When ordered In0.6Al0.4Sb0.4As0.6 (R3m, rhombohedral) ([1-100] axis strained uniaxially by +1%) is calculated with r²SCAN, the lattice constant a is 4.360 Å, the lattice constant c is 53.05 Å, the density is 4.977 g/cm³, the mean distance to the nearest neighbour is 2.598 Å, the shortest distance from Sb to its first shell of neighbours is 2.657 Å and the longest distance from Sb to its first shell of neighbours is 2.835 Å.
As measured, Ag3AuSe2 (I4132) has a band gap of 0.9 eV (powder, diffuse reflectance). When Ag3AuSe2 (R-3m, rhombohedral) is calculated with LDA, the calculated smallest direct gap is 1.228 eV.
Experiment gives AgInTe2 (I-42d) a volume of 33.02 Å³/atom (diffraction). We ran PET-MAD-S 1.6 (machine-learned potential) on chalcopyrite AgInTe2 and found that its volume is 34.0 Å³ per atom.
We ran PBEsol on TaRh2Ru (P4/mmm) (on the lattice of TaRh2Ni) and found that its resistivity times mean free path, ρλ (in the basal plane) is 7.226 10⁻¹⁶ Ω m² and its resistivity times mean free path, ρλ (along c) is 5.790 10⁻¹⁶ Ω m².
We ran r²SCAN on MgSnF6 (Fm-3m, cubic) and found that its static dielectric constant is 4.5.
We ran PBEsol on ordered Ba0.25Sr0.75O (Pm-3m, cubic) and found that its volume is 17.9 Å³ per atom.
We ran MACE-MPA-0 (machine-learned potential) on MnSi4 (Im-3m) and found that its volume is 15.2 Å³ per atom.
When SnB2O3H2 (P31m, trigonal) (with the lattice vectors of SnB2O3F2) is calculated with HSE06, the calculated band gap is 3.57 eV.